r²SCAN+U predicts that the manganese chromium molybdenum oxide MnCrMoO6 in P42nm has a spin polarisation of a current along its best direction of 0.0 %, a largest altermagnetic splitting of 0.00 eV, a mean altermagnetic splitting of 0.000 eV and a lead of the best altermagnetic order over the best other of -30.0 meV per magnetic atom.
Experimentally, Li2GeF6 (P321) has a volume of 10.48 Å³/atom (diffraction). r2SCAN meta-GGA predicts that Li2GeF6 in P321 has a volume of 10 Å³/atom.
r2SCAN meta-GGA gives K2Li4Te3 in I4/mmm a bulk modulus of 23 GPa.
G₀W₀@r²SCAN, before the exciton gives CaK2As2O7 in C2/c a calculated band gap by G0W0, before the exciton of 7.01 eV.
DD-r²SCANH with spin-orbit coupling gives the rubidium tin oxide Rb2Sn2O3 in R-3m an excess of the least direct gap over the band gap by DD-r2SCANH of 0.00 eV.
r2SCAN meta-GGA predicts that VTeSe in P3m1 (remark: the magnetic order is undecided) has a largest atomic moment of 1.41 μB, a magnetisation of 0.20 T, a size of the spin polarisation at Fermi level of 69 % and a lead of parallel spins over the best other order of 2 meV per magnetic atom.
HSE06 hybrid DFT predicts that Pb2IO3F3 in Aem2 has a calculated band gap of 4.3 eV.
r2SCAN meta-GGA gives intermetallic LuPdPb in F-43m a volume of 24 Å³/atom.
DFT (PBE) predicts that UCoC2 in P4/nmm has a density of 12.10 g/cm³, an energy above competing phases of -14 meV/atom, a cohesive energy of 6.92 eV/atom and a states at Fermi level of 1.17 per eV per atom.
In experiments on Ba0.5Ca0.5CO3 (P21/m), the bulk modulus is 57 GPa (barytocalcite, monoclinic, single crystal, 300 K, high-pressure single-crystal and powder XRD). r2SCAN meta-GGA predicts that ordered Ba0.5Ca0.5CO3 in P21/m has a bulk modulus of 63 GPa.
Measurements on CoCl2 (R-3m) find an ordered moment of 3.1 μB (rhombohedral, for Co, neutron diffraction). r²SCAN+U+rVV10 predicts that CdCl2-type CoCl2 has a largest atomic moment of 2.67 μB, a magnetisation of 0.00 T and a lead of parallel spins over the best other order of -1 meV per magnetic atom.
In experiments on MnRb2Cl6 (Fm-3m), the volume is 26.45 Å³/atom (diffraction). DFT (PBE) predicts that vacancy-ordered double perovskite MnRb2Cl6 has a volume of 29 Å³/atom.